Computed values

hybrid DFT (HSE06) run on cubic Ba2LiOsO6 (Fm-3m, #225) finished: largest local spin magnetic moment μ_spin = 0.009 μ_B
DFT (LDA) run on ilmenite nickel titanium oxide finished: largest local spin magnetic moment μ_spin = 1.452 μ_B; vs expt.: ordered moment 2.3 μB (for Ni, neutron diffraction)
DFT (LDA) run on rhombohedral MgMnS3 (R-3, #148) finished: largest local spin magnetic moment μ_spin = 2.489 μ_B
LDA+U run on rhombohedral MnFeC2O6 (R-3, #148) (remark: not the ground state) finished: largest local spin magnetic moment μ_spin = 4.639 μ_B
DFT (r2SCAN) run on ilmenite-type MnNiO3 (R-3) (remark: not the ground state) finished: largest local spin magnetic moment μ_spin = 3.022 μ_B; vs expt.: ordered moment 2.2 μB (for Mn, neutron diffraction)
DFT (PBEsol) run on monoclinic HfNbZrTiO8 (Pm, #6) finished: largest local spin magnetic moment μ_spin = 0.376 μ_B, enthalpy of mixing ΔH_mix from the Pm end members Hf2ZrTiO8 and Nb2ZrTiO8 = -2.445 meV per atom
revPBE run on Cr2Br3Cl3, ultrathin sheet finished: largest local spin magnetic moment μ_spin = 2.763 μ_B
DFT (PBEsol) run on rhombohedral CrF3 (chromium trifluoride) (R-3c, #167) finished: largest local spin magnetic moment μ_spin = 2.373 μ_B; vs expt.: ordered moment 3 μB (rhombohedral VF3 type, for Cr, neutron diffraction)
DFT (PBE) run on monoclinic Ca3MnO4 (C2/m, #12), +0.5% biaxial strain in the (010) plane ({110} of the parent cubic lattice) finished: largest local spin magnetic moment μ_spin = 4.428 μ_B
DFT (PBEsol) run on Li3BN2 (I41/amd), C substituting for N, 1 in 8 finished: largest local spin magnetic moment μ_spin = 0.281 μ_B
DFT (r2SCAN) run on calcite-type scandium orthoborate (R-3c, #167), O-site N, with 16.7% nitrogen (remark: doubtful) finished: largest local spin magnetic moment μ_spin = 0.574 μ_B
DFT (PBE) run on rhombohedral La2TiBiO6 (R3, #146) finished: largest local spin magnetic moment μ_spin = 0.121 μ_B
DFT (PBE) run on rhombohedral KCrS2 (potassium chromium disulfide) (R-3m, #166) finished: largest local spin magnetic moment μ_spin = 2.952 μ_B; vs expt.: ordered moment 3.04 μB (for Cr, by neutron scattering)
TASK run on cubic perovskite RbMnF3 (Pm-3m) finished: largest local spin magnetic moment μ_spin = 4.578 μ_B
DFT (PBEsol) run on tetragonal PaBr4 (protactinium(IV) bromide) (I4_1/amd, #141) finished: largest local spin magnetic moment μ_spin = 0.922 μ_B
DFT (LDA) run on MgMnZn2Cl8, ultrathin sheet finished: largest local spin magnetic moment μ_spin = 4.389 μ_B, enthalpy of mixing from the two-dimensional end members MnZnCl4 and MgZnCl4 of the same structure type = -0.663 meV per atom
DFT (PBE) run on monoclinic HfSi3O8 (P2/m, #10), O-site N (site 2 of 4), with 12.5% nitrogen (remark: doubtful) finished: largest local spin magnetic moment μ_spin = 0.268 μ_B
PBE+U run on LiFeF4 (Cmmm) (remark: not the ground state) finished: largest local spin magnetic moment μ_spin = 4.262 μ_B
DFT (PBE) run on Li2FeNiO4 (I-4m2) finished: largest local spin magnetic moment μ_spin = 2.457 μ_B
DFT (PBE) run on GaAlN2 (P3m1), neutral Ga vacancy (site 3 of 3), 48-atom cell finished: largest local spin magnetic moment μ_spin = 0.426 μ_B
PBE0 run on triclinic Li2CuMoWO8 (P1, #1) finished: largest local spin magnetic moment μ_spin = 0.760 μ_B
DFT (r2SCAN) run on bct C (I4/mmm), neutral F interstitial, 32-atom cell finished: largest local spin magnetic moment μ_spin = 0.151 μ_B
DFT (LDA) run on rhombohedral InSbNi2O6 (R3, #146) finished: largest local spin magnetic moment μ_spin = 1.341 μ_B; vs expt.: ordered moment 1.89 μB (trigonal corundum-related Ni3TeO6 type, for Ni, 1.7 K, neutron powder diffraction)
DFT (PBEsol) run on cubic Cs2MnF6 (caesium hexafluoromanganate(IV)) (Fm-3m, #225) finished: largest local spin magnetic moment μ_spin = 2.690 μ_B